Simulation summary

[PBEsol] Pb2HfTiO6 (R3m): mean atomic volume = 13.1 Å^3/atom
[PBEsol] NbP2Ta (Pc), ε_biax = +1.5% in the (001) plane: mean atomic volume = 15.7 Å^3/atom
[MACE-MPA-0 (machine-learned potential)] Mg4SSeTe2 (P3m1): mean atomic volume = 29.7 Å^3/atom
[PBE] AsPSnZn (I212121), ε_biax = -1% in the (001) plane: mean atomic volume = 24.5 Å^3/atom
[LDA] HfO4Zr (P-4m2): mean atomic volume = 10.7 Å^3/atom
[GFN1-xTB (tight binding)] Ga3AlN4 (Pm): mean atomic volume = 12.8 Å^3/atom
[PBE] Ge2Ni2PdRuSi2 (Pm), external pressure of 20 GPa: mean atomic volume = 12.6 Å^3/atom
[LDA] C40 NbSi2 (P6222): mean atomic volume = 14.2 Å^3/atom [expt.: volume = 14.60 Å³/atom (diffraction)]
[PET-MAD-S 1.6 (machine-learned potential)] BiCs2F6Hg (Fm-3m), external pressure of 2 GPa: mean atomic volume = 21.3 Å^3/atom
[revTPSS] Ag2In (P63/mmc), external pressure of 6 GPa: mean atomic volume = 17.5 Å^3/atom
[GFN1-xTB (tight binding)] Bi2SnTe4 (F222): mean atomic volume = 30.3 Å^3/atom
[LDA] Al4As3P (Amm2): mean atomic volume = 21.8 Å^3/atom
[SevenNet-0 (machine-learned potential)] CGeSn2 (P-4m2) (remark: doubtful: it relaxed to a cell whose proportions differ from the given one's by over 8%): mean atomic volume = 22.0 Å^3/atom
[PET-MAD-S 1.6 (machine-learned potential)] Au2PdPt (P2/m), uniaxially strained by -0.75% along [100]: mean atomic volume = 16.3 Å^3/atom
[PBEsol] O2Si (Ima2), ε_biax = -1% in the (001) plane: mean atomic volume = 17.8 Å^3/atom [expt.: unstrained O2Si (P3221): volume = 12.55 Å³/atom (diffraction)]
[PBE+D3(BJ)] Mo2SSe3 (P-3m1), ε_biax = +1.6% in the (0001) plane: mean atomic volume = 19.6 Å^3/atom